First-principles data

With GGA-PBEsol, we obtain for MgHgZn2Se4 (space group P-4m2) a volume of 24.8 Å³/atom.
With r²SCAN+D3(BJ), we obtain for monoclinic PtSnS3Se (space group Cm, no. 8) ([001] axis strained uniaxially by +1%) a volume of 22.2 Å³/atom.
With r²SCAN, we obtain for rhombohedral CuMn2Y (space group R3m, no. 160) a volume of 16.4 Å³/atom.
With MACE-MPA-0+D3(BJ) (machine-learned potential), we obtain for yavapaiite-type SrGeP2O8 (space group C2/m, no. 12) ([010] axis strained uniaxially by -1%) a volume of 12.4 Å³/atom. Experimentally, unstrained SrGeP2O8 (C2/c) has a volume of 12.17 Å³/atom (293 K, diffraction).
Calculations on orthorhombic Al4NP2As (space group Pmm2, no. 25) with vdW-DF2 yield a volume of 19.6 Å³/atom.
With LAK, we obtain for hexagonal HfTe (space group P-6m2, no. 187) a volume of 24.1 Å³/atom.
With r²SCAN+rVV10, we obtain for orthorhombic Ir2LaB2 (space group Fddd, no. 70) a volume of 15.2 Å³/atom.
With GGA-PBEsol, we obtain for tetragonal NbBiO4 (space group I41/a, no. 88) a volume of 13.2 Å³/atom. In the lab, NbBiO4 (P-1) shows a volume of 13.55 Å³/atom (diffraction).
With GGA-PBEsol, we obtain for rhombohedral HgPb4SSe4 (space group R3m, no. 160) a volume of 34.8 Å³/atom.
Calculations on cubic Ga2MnV (space group F-43m, no. 216) with SG4 yield a volume of 12.7 Å³/atom.
Calculations on tetragonal Cd5SeTe4 (space group I-4, no. 82) with Stillinger-Weber (force field) yield a volume of 32.6 Å³/atom.
Calculations on tetragonal Bi2OS2 (space group P4/nmm, no. 129) (biaxially strained by +1.5% in the (110) plane) with rVV10 yield a volume of 23.3 Å³/atom.
Calculations on tetragonal K2PoI6 (space group I4/m, no. 87) with GGA-PBEsol yield a volume of 41.8 Å³/atom.
Calculations on orthorhombic W2SiGe3 (space group Amm2, no. 38) with HISS+SOC yield a volume of 14.3 Å³/atom.
Calculations on FrRb2TaO4 (space group I-42m) with MS1 yield a volume of 24.6 Å³/atom.
With HSE, we obtain for monoclinic In4Ag4Sr3Ba (space group Pm, no. 6) a volume of 29.1 Å³/atom.
Calculations on SrNiAuCd (space group R3m) with DFT-LDA yield a volume of 21.8 Å³/atom.
With PET-OMAD-S (machine-learned potential), we obtain for tetragonal Y2Sc3N5 (space group I4/mmm, no. 139) a volume of 12.5 Å³/atom.
With PET-OMAD-S (machine-learned potential), we obtain for rhombohedral AlZnPS (space group R3m, no. 160) a volume of 19.8 Å³/atom.
With r²SCAN, we obtain for BaSr3Zn2 (space group P4mm) (-1% uniaxial strain along [001]) a volume of 38.6 Å³/atom.
Calculations on tetragonal CoHf4 (space group I4/m, no. 87) (at 6 gigapascals) with r²SCAN yield a volume of 18.5 Å³/atom.
Calculations on breithauptite (NiSb) (space group P63/mmc) with DFT-LDA yield a volume of 16.6 Å³/atom. Experimentally, it has a volume of 17.22 Å³/atom (diffraction).
With DFT-LDA, we obtain for tetragonal scheelite VBiO4 ([001] axis strained uniaxially by +1%) a volume of 12.5 Å³/atom. Measurements on unstrained VBiO4 (Pbcn) find a volume of 13.46 Å³/atom (diffraction).
Calculations on tetragonal Ca2OSe (space group I-42d, no. 122) with PET-OMat-S (machine-learned potential) yield a volume of 22.4 Å³/atom.
With r²SCAN+rVV10, we obtain for AlB2P3 (space group P3m1) a volume of 14.4 Å³/atom.
Calculations on rhombohedral ZnMgLi2H6 (space group R3, no. 146) with N12 yield a volume of 8.6 Å³/atom.
Calculations on monoclinic Sb2Se2S (space group C2/m, no. 12) with HSE06+D3(BJ) yield a volume of 24.4 Å³/atom.
With MS0, we obtain for LaWN3 (space group P21/m) a volume of 16.8 Å³/atom.
With DFT-LDA, we obtain for cubic RhV (space group Pm-3m, no. 221) a volume of 13.3 Å³/atom. Experimentally, RhV (P4/mmm) has a volume of 13.58 Å³/atom (diffraction).
With r²SCAN+rVV10, we obtain for cubic SnRuMn2 (space group F-43m, no. 216) (biaxially strained by -0.5% in the (111) plane) a volume of 15.4 Å³/atom.
Calculations on cubic Cu (space group Fm-3m, no. 225) ([110] axis strained uniaxially by +1%) with GFN1-xTB (tight binding) yield a volume of 14.0 Å³/atom. Measurements on unstrained Cu (Fm-3m) find a volume of 11.81 Å³/atom (diffraction).
With DFT-LDA, we obtain for orthorhombic Al4PAs2Sb (space group Pmm2, no. 25) a volume of 23.1 Å³/atom.